Rb2TeO3 (space group C2/m), -1% biaxial strain in the (010) plane by PET-OMAD-S (machine-learned potential) => V/N 23.1 Å³ per atom; vs experimental value: unstrained Rb2TeO3 (C2/m): volume 22.73 Å³/atom (diffraction)